HfO2 (Pca21), Y substituting for Hf, 12.5% Y
functional: DD-r2SCANH
theoretical largest energy gap near the Fermi level: 5.322 eV
theoretical HOMO-LUMO energy gap ΔE_HL: 1.020 eV
cell spin magnetic moment: 1 μ_B
largest atomic spin magnetic moment: 0.499 μ_B
expt.: undoped HfO2 (monoclinic, P21/c): band gap = 5.8 eV

Pt9TiHf2 (P4/mmm), neutral Hf vacancy (V_{Hf}), 48-atom cell
functional: optPBE-vdW
electronic density of states near the Fermi level (within about 0.4 eV): 0.392 states/eV per atom

PbCaTeS (P4/mmm)
functional: MS0
excess enthalpy over a mechanical mixture of P4/mmm CaPbTe2 and P4/mmm CaPbS2: 119.6 meV/atom

Al3PtFe2 (P4/mmm)
functional: PBEsol
a: 2.912 Å
cell length c: 8.703 Å
D_calc: 8.723 g/cm³
average nearest-neighbor distance: 2.478 Å
minimum distance between any two atoms: 2.435 Å

cubic BaSnO3 (Pm-3m), Gd substituting for Ba, 12.5% Gd
functional: r²SCAN
remark: doubtful
cell spin magnetic moment: 7.037 μ_B
largest atomic spin magnetic moment: 6.967 μ_B

Ti4AlN3 (P63/mmc), Ca substituting for Ti (3-fold site), 3.12% Ca
functional: HSEsol
theoretical HOMO-LUMO energy gap ΔE_HL: 0.000 eV

GaAuTe3(001) slab (P-1), 12.5 Å film
functional: PBEsol
theoretical energy gap: 0.0 eV

Ir2Y5Sb (Fmmm)
functional: r²SCAN
electronic density of states near the Fermi level (within about 0.4 eV): 0.800 states/eV per atom

Pb2SSe (Pmmm), neutral Se antisite on the Pb site (Se_{Pb}) (next to 6 Se), 24-atom cell
functional: r²SCAN
theoretical HOMO-LUMO energy gap ΔE_HL: 0.000 eV

Rb2SeCl6 (Fm-3m), neutral Cl antisite on the Se site (Cl_{Se}), 36-atom cell
functional: HISS
theoretical largest energy gap near the Fermi level: 0.940 eV
theoretical HOMO-LUMO energy gap ΔE_HL: 0.792 eV
cell spin magnetic moment: 1 μ_B
largest atomic spin magnetic moment: 0.416 μ_B

AgVZr (P4/nmm)
functional: PBEsol
electronic density of states near the Fermi level (within about 0.4 eV): 0.896 states/eV per atom

MgO2 (Pa-3), Ti substituting for Mg, 1 in 16
functional: HSEsol
theoretical largest energy gap near the Fermi level: 3.736 eV
theoretical HOMO-LUMO energy gap ΔE_HL: 2.535 eV
cell spin magnetic moment: 2 μ_B
largest atomic spin magnetic moment: 1.227 μ_B
expt.: MgO2 (Pa-3): optical gap = 4.41 eV (nanostructure, UV-Vis absorption)

Sn2AgSb3 (Cc), neutral Sb vacancy (V_{Sb}) (site 3 of 3), 36-atom cell
functional: PBEsol
average outward movement of the atoms coordinating the defect site: -0.392 Å
largest atomic shift in the host crystal: 0.935 Å

Ca2AgZn3Sn4 (P-4m2), neutral Zn-on-Sn antisite (site 1 of 3), 30-atom cell
functional: v2-sregTM
electronic density of states near the Fermi level (within about 0.4 eV): 0.294 states/eV per atom

Y2Si2O7 (P43212)
functional: PBEsol
electron effective mass: 0.81 m_0

Ga6N3P2As (Pm), Cd-on-Ga substitution (Cd_{Ga}) (site 4 of 6), 1 in 12
functional: r²SCAN
a: 6.332 Å
lattice parameter b: 3.472 Å
cell length c: 8.656 Å
mean dopant–nearest-neighbour distance: 2.147 Å
ΔV_atom/V_atom: 1.346 %